r²SCAN+rVV10 predicts that ErCu2ScTe4 in P2/m has a density of 6.64 g/cm³ and an energy above competing phases of 30 meV/atom. PBE gives AgBaYS₃ in Cmcm, #63 a density of 4.84 g/cm³, an energy above competing phases of 1 meV/atom and a cohesive energy of 4.63 eV/atom. PBE predicts that Sc₂AgAl in Fm3̄m, #225 has a net moment of 0.00 μB per atom. r²SCAN+rVV10 gives CaCuN in P4/mmm, #123 a shear modulus of 57 GPa and a Young's modulus of 144 GPa. HSE06 predicts that Rb2NaSbF6 in Fm-3m has a calculated band gap of 5.41 eV. r2SCAN gives Ca4IrO6 in R-3c a volume of 12.7 Å³ per atom. Experiment gives it a volume of 12.59 Å³/atom (293 K, diffraction). r2SCAN gives a (110) slab of cubic perovskite ScRh₃B a surface energy of 2.29 J/m². r²SCANh predicts that Ni₇O₈ in Fm3̄m, #225 has a band gap by r2SCANh of 2.04 eV. r²SCAN+U predicts that Li2AlRhO4 in Cm (no spin) has a calculated band gap of 1.85 eV. r²SCAN+U gives Cs13Fe4O17 in I4 a density of 4.65 g/cm³, an energy above competing phases of 48 meV/atom and a states at Fermi level of 0.30 per eV per atom. HSE06 predicts that Zn3As2 in P42/nmc has a calculated band gap of 0.70 eV. In experiments on Zn3As2 (I41/acd), the band gap is 1.0 eV. r²SCAN+rVV10 predicts that Sn₂OI₂ in C2/m, #12 has a net moment of 0.00 μB per atom. HSE06 gives low-temperature V₃O₅ a calculated band gap of 1.99 eV. Experimentally, it has an optical gap of 0.62 eV (semiconducting low-temperature phase, single crystal, 296 K, direct-transition plot, approximate, reflectance). HSE06 gives ZnHfF6 in Fm-3m a calculated least direct gap of 9.19 eV. r2SCAN gives Ca₂Ni₃ in P3̄m1, #164 a volume of 22.2 Å³ per atom. r²SCAN+rVV10 predicts that NaHfON in R3̄m, #166 has a density of 7.75 g/cm³, an energy above competing phases of 46 meV/atom and a cohesive energy of 6.12 eV/atom. PBE gives DyMg₇ in R3̄m, #166 a volume of 24.0 Å³ per atom. r2SCAN gives ordered Rb₀.₅NaLi₀.₅BeF₄ in P3̄m1, #164 an energy of formation of -3.27 eV per atom. r2SCAN predicts that YbNi₄B in P6/mmm, #191 has an energy of formation of -0.39 eV per atom. r²SCAN with independent particles and HSE06's gap gives natisite-type Li₂TiSiO₅ (gap: HSE06, wavelength: 589, thickness: 500) an electronic permittivity by independent particles of 3.24. r²SCAN+U+rVV10 predicts that ScCrF₅ in P1̄, #2 has an energy of formation of -3.56 eV per atom. r2SCAN gives YCo₄Ni₈ in I4/mmm, #139 an energy of formation of -0.08 eV per atom. HSE06 predicts that PbF2 in P-62c has a calculated least direct gap of 5.06 eV. As measured, PbF2 (CaF2 type, Fm-3m) has a band gap of 5.0 eV (approximate). PBEsol gives V₁₄GaBi in F23, #196 a net moment of 0.00 μB per atom.